Simulation summary

According to GGA-PBEsol, SnP (I4mm) has a density of states N(E) averaged over approximately EF ± 0.2 eV of 0.247 states/eV per atom, a Fermi velocity averaged over the Fermi surface of 13.65 10⁵ m/s, an orientationally averaged unscreened plasma frequency of 7.460 eV, an intraband plasma frequency ωp (E ∥ ab) of 8.764 eV, an unscreened plasma frequency along c of 3.652 eV and a ρ × λ (directional average) of 12.13 10⁻¹⁶ Ω m².
According to GGA-PBEsol, δ′-NbN has a density of states N(E) averaged over approximately EF ± 0.2 eV of 0.200 states/eV per atom, a Fermi velocity averaged over the Fermi surface of 4.780 10⁵ m/s, a VRH shear modulus G of 211.5 GPa, an aggregate Young's modulus Y (VRH) of 526.3 GPa, an elastic stiffness c11 of 620.3 GPa and an elastic stiffness c12 of 227.9 GPa. Experimentally, NbN (hexagonal epsilon, P63/mmc) has a shear modulus of 201 GPa (ceramic, 300 K, ultrasonic measurements). Experimentally, NbN (ε, hexagonal, P63/mmc) has a Young's modulus of 480 GPa.
At the GGA-PBEsol level, tetragonal LaNi₂Si₂ (No. 139) shows a density of states N(E) averaged over approximately EF ± 0.2 eV of 0.774 states/eV per atom, an orientationally averaged unscreened plasma frequency of 4.595 eV, an intraband plasma frequency ωp (E ∥ ab) of 4.234 eV, an unscreened plasma frequency along c of 5.241 eV, a ρ × λ (directional average) of 11.18 10⁻¹⁶ Ω m² and a resistivity–mean free path product in the basal plane of 12.12 10⁻¹⁶ Ω m².
At the LDA level, cubic PtCu₃ (No. 221) (-0.75% biaxial strain in the (111) plane) shows a density of states N(E) averaged over approximately EF ± 0.2 eV of 0.461 states/eV per atom and a Fermi velocity averaged over the Fermi surface of 5.206 10⁵ m/s.
According to r²SCAN, tetragonal RuIrGeV (No. 99) has a density of states N(E) averaged over approximately EF ± 0.2 eV of 0.767 states/eV per atom, a Fermi velocity averaged over the Fermi surface of 3.956 10⁵ m/s, an orientationally averaged unscreened plasma frequency of 5.886 eV, an intraband plasma frequency ωp (E ∥ ab) of 5.892 eV, an unscreened plasma frequency along c of 5.872 eV and a ρ × λ (directional average) of 7.734 10⁻¹⁶ Ω m².
At the r²SCAN level, tetragonal Ti₂Ag (No. 139) (+1.5% biaxial strain in the (001) plane) shows a density of states N(E) averaged over approximately EF ± 0.2 eV of 0.495 states/eV per atom, a Fermi velocity averaged over the Fermi surface of 4.087 10⁵ m/s, an orientationally averaged unscreened plasma frequency of 3.826 eV, an intraband plasma frequency ωp (E ∥ ab) of 3.586 eV, an unscreened plasma frequency along c of 4.266 eV and a ρ × λ (directional average) of 15.98 10⁻¹⁶ Ω m².
According to LDA, rutile-type IrO₂ (-0.75% biaxial strain in the (100) plane) has a density of states N(E) averaged over approximately EF ± 0.2 eV of 0.468 states/eV per atom.
At the GGA-PBEsol level, cubic Li₂AgIn (No. 216) shows a density of states N(E) averaged over approximately EF ± 0.2 eV of 0.319 states/eV per atom, a Fermi velocity averaged over the Fermi surface of 10.38 10⁵ m/s, a VRH shear modulus G of 21.44 GPa, an aggregate Young's modulus Y (VRH) of 56.46 GPa, an elastic stiffness c11 of 61.55 GPa and an elastic stiffness c12 of 46.14 GPa.
At the r²SCAN level, tetragonal HfZrNb₂N₄ (No. 119) shows a density of states N(E) averaged over approximately EF ± 0.2 eV of 0.428 states/eV per atom.
At the LDA level, trigonal WMoB (No. 156) (on the lattice of WMoC) shows a density of states N(E) averaged over approximately EF ± 0.2 eV of 0.382 states/eV per atom and a Fermi velocity averaged over the Fermi surface of 5.955 10⁵ m/s.
At the GGA-PBE level, alpha-Hf (+4.5% shear strain between [0001] and [11-20]) shows a density of states N(E) averaged over approximately EF ± 0.2 eV of 0.823 states/eV per atom, a Fermi velocity averaged over the Fermi surface of 3.799 10⁵ m/s, a strain-induced change in total energy of 8.216 meV atom⁻¹ and a stress in shear of 2.458 GPa.
According to GGA-PBE, ε-Ti2N (P42/mnm) (+2.4% biaxial strain in the (001) plane) has a density of states N(E) averaged over approximately EF ± 0.2 eV of 0.505 states/eV per atom, a strain-induced change in total energy of 18.17 meV atom⁻¹ and a direction-averaged in-plane stress σip (positive for tension) of 9.544 GPa.
According to LDA, tetragonal CaSi₂ (No. 139) has a density of states N(E) averaged over approximately EF ± 0.2 eV of 0.396 states/eV per atom and a Fermi velocity averaged over the Fermi surface of 6.765 10⁵ m/s.
According to GGA-PBEsol, trigonal Pt₂Ga₃ (No. 164) has a density of states N(E) averaged over approximately EF ± 0.2 eV of 0.228 states/eV per atom, a VRH shear modulus G of 44.98 GPa, an aggregate Young's modulus Y (VRH) of 122.9 GPa, an elastic stiffness c11 of 200.2 GPa, an elastic stiffness c12 of 116.5 GPa and an elastic stiffness c13 of 130.9 GPa.
According to GGA-PBE, cubic Ti (No. 225) (+0.8% biaxial strain in the (111) plane) has a density of states N(E) averaged over approximately EF ± 0.2 eV of 1.748 states/eV per atom, a Fermi velocity averaged over the Fermi surface of 3.318 10⁵ m/s, an orientationally averaged unscreened plasma frequency of 5.665 eV, an intraband plasma frequency ωp (E ∥ ab) of 5.678 eV, an unscreened plasma frequency along c of 5.639 eV and a ρ × λ (directional average) of 5.596 10⁻¹⁶ Ω m². In experiments on unstrained Ti (P63/mmc), the plasma energy is 2.52 eV (Drude fit by eye to infrared optical constants).
At the GGA-PBEsol level, rock-salt BP shows a density of states N(E) averaged over approximately EF ± 0.2 eV of 0.375 states/eV per atom, a Fermi velocity averaged over the Fermi surface of 10.92 10⁵ m/s and a relative energy vs. the wurtzite polymorph of 973.4 meV atom⁻¹.
At the GGA-PBEsol level, trigonal HfNbSi (No. 156) (on the lattice of HfMoSi) shows a density of states N(E) averaged over approximately EF ± 0.2 eV of 0.582 states/eV per atom, a Fermi velocity averaged over the Fermi surface of 4.738 10⁵ m/s, an orientationally averaged unscreened plasma frequency of 4.731 eV, an intraband plasma frequency ωp (E ∥ ab) of 5.056 eV, an unscreened plasma frequency along c of 4.003 eV and a ρ × λ (directional average) of 11.69 10⁻¹⁶ Ω m².
At the r²SCAN level, L12 YPt₃ (No. 221) shows a density of states N(E) averaged over approximately EF ± 0.2 eV of 0.636 states/eV per atom and a Fermi velocity averaged over the Fermi surface of 4.338 10⁵ m/s.
According to LAK, NbRh (P4/mmm) has a density of states N(E) averaged over approximately EF ± 0.2 eV of 0.828 states/eV per atom and a Fermi velocity averaged over the Fermi surface of 6.080 10⁵ m/s.
At the r²SCAN level, tetragonal Al₃Ag (No. 123) (on the lattice of Ru3Ag) shows a density of states N(E) averaged over approximately EF ± 0.2 eV of 0.270 states/eV per atom, a Fermi velocity averaged over the Fermi surface of 11.44 10⁵ m/s, a VRH shear modulus G of 67.51 GPa, an aggregate Young's modulus Y (VRH) of 178.0 GPa, an elastic stiffness c11 of 317.7 GPa and an elastic stiffness c12 of 87.50 GPa.
According to r²SCAN, HfWC (P3m1) has a density of states N(E) averaged over approximately EF ± 0.2 eV of 0.242 states/eV per atom, a Fermi velocity averaged over the Fermi surface of 2.391 10⁵ m/s, a VRH shear modulus G of 129.3 GPa, an aggregate Young's modulus Y (VRH) of 330.7 GPa, an elastic stiffness c11 of 437.6 GPa and an elastic stiffness c12 of 163.9 GPa.
According to r²SCAN+SOC, orthorhombic MoPt (No. 51) has a density of states N(E) averaged over approximately EF ± 0.2 eV of 0.653 states/eV per atom, a Fermi velocity averaged over the Fermi surface of 3.872 10⁵ m/s, an orientationally averaged unscreened plasma frequency of 5.037 eV and a ρ × λ (directional average) of 10.06 10⁻¹⁶ Ω m².
At the GGA-PBEsol level, AlB2-type ZrB₂ (+1% biaxial strain in the (10-10) plane, other dimensions held) shows a density of states N(E) averaged over approximately EF ± 0.2 eV of 0.104 states/eV per atom, an orientationally averaged unscreened plasma frequency of 4.409 eV, a ρ × λ (directional average) of 22.88 10⁻¹⁶ Ω m², a strain-induced change in total energy of 3.950 meV atom⁻¹ and a direction-averaged in-plane stress σip (positive for tension) of 6.164 GPa.
According to GGA-PBEsol, LaTe (P63/mmc) has a density of states N(E) averaged over approximately EF ± 0.2 eV of 0.747 states/eV per atom, an orientationally averaged unscreened plasma frequency of 3.028 eV, an intraband plasma frequency ωp (E ∥ ab) of 2.623 eV, an unscreened plasma frequency along c of 3.708 eV, a ρ × λ (directional average) of 22.91 10⁻¹⁶ Ω m² and a resistivity–mean free path product in the basal plane of 32.84 10⁻¹⁶ Ω m².
According to PW91, tetragonal TaAl₂ (No. 139) has a density of states N(E) averaged over approximately EF ± 0.2 eV of 0.638 states/eV per atom and a Fermi velocity averaged over the Fermi surface of 5.147 10⁵ m/s.
According to PBE+rVV10L, trigonal Ti₂RuAl (No. 156) has a density of states N(E) averaged over approximately EF ± 0.2 eV of 0.856 states/eV per atom and a Fermi velocity averaged over the Fermi surface of 2.566 10⁵ m/s.
At the GGA-PBEsol level, C15 LuAl₂ shows a density of states N(E) averaged over approximately EF ± 0.2 eV of 0.595 states/eV per atom, a VRH shear modulus G of 68.27 GPa, an aggregate Young's modulus Y (VRH) of 163.0 GPa, an elastic stiffness c11 of 189.5 GPa, an elastic stiffness c12 of 38.22 GPa and an elastic stiffness c44 of 63.76 GPa.
According to GGA-PBEsol, cubic BaHg (No. 221) has a density of states N(E) averaged over approximately EF ± 0.2 eV of 0.696 states/eV per atom, a Fermi velocity averaged over the Fermi surface of 6.747 10⁵ m/s, a VRH shear modulus G of 16.55 GPa, an aggregate Young's modulus Y (VRH) of 41.69 GPa, an elastic stiffness c11 of 46.80 GPa and an elastic stiffness c12 of 19.89 GPa.
According to GGA-PBE, cubic Na (No. 229) has a density of states N(E) averaged over approximately EF ± 0.2 eV of 0.459 states/eV per atom and a Fermi velocity averaged over the Fermi surface of 10.66 10⁵ m/s.
At the LAK level, CoCuAl3 (P3m1) shows a density of states N(E) averaged over approximately EF ± 0.2 eV of 0.250 states/eV per atom.
At the r²SCAN level, cubic LiMgPdCd (No. 216) shows a density of states N(E) averaged over approximately EF ± 0.2 eV of 0.339 states/eV per atom and a Fermi velocity averaged over the Fermi surface of 10.07 10⁵ m/s.
According to GGA-PBE, bcc Cr has a density of states N(E) averaged over approximately EF ± 0.2 eV of 0.701 states/eV per atom, a Fermi velocity averaged over the Fermi surface of 5.163 10⁵ m/s, a VRH shear modulus G of 125.3 GPa, an aggregate Young's modulus Y (VRH) of 323.8 GPa, an elastic stiffness c11 of 492.3 GPa and an elastic stiffness c12 of 142.3 GPa. In experiments on it, the shear modulus is 115 GPa (polycrystal, 298 K), the Young's modulus is 279 GPa (bcc), the C11 is 350 GPa (single crystal, 300 K) and the C12 is 66 GPa (single crystal).